{"compound": "TiMoCN", "space_group": "R3m", "method": "PET-MAD-S 1.6 (machine-learned potential)", "remark": "without LO-TO splitting", "highest phonon wavenumber at q = 0 (without LO–TO splitting) [cm⁻¹]": 653}
{"compound": "MnP-type PdSn", "system": "uniaxial [100] strain of +1.5%", "method": "r²SCAN", "average volume per atom [Å³/atom]": 19.6, "expt.": "unstrained PdSn (Pnma): volume = 18.74 Å³/atom (diffraction)"}
{"compound": "Sc2Zr6AsP3", "space_group": "Amm2", "method": "PET-OMAD-S (machine-learned potential)", "lowest zone-centre optic mode frequency (negative when imaginary) [cm⁻¹]": 66.00}
{"compound": "Cu2FeAlO4", "space_group": "P-31m", "method": "rigid-ion Morse (force field)", "average volume per atom [Å³/atom]": 10.4}
{"compound": "SnCd7Se4Te4", "space_group": "Pm", "method": "rev-vdW-DF2", "E_f [eV/atom]": -0.39}
{"compound": "Co7Sn", "space_group": "Fm-3m", "method": "WC", "remark": "doubtful: it includes the strain energy of another functional's geometry", "E_f [eV/atom]": 0.13}
{"compound": "Ga2AlB2N5", "space_group": "Imm2", "system": "+3.6% shear strain between [010] and [001]", "method": "GGA-PBEsol", "median photon energy of the optical transitions [eV]": 8.855, "strain energy per atom [meV per atom]": 7.657, "shear stress τ [GPa]": 7.759}
{"compound": "ZnBeSeTe", "space_group": "P3m1", "method": "HSE", "remark": "doubtful: it includes the strain energy of another functional's geometry", "E_f [eV/atom]": -0.64}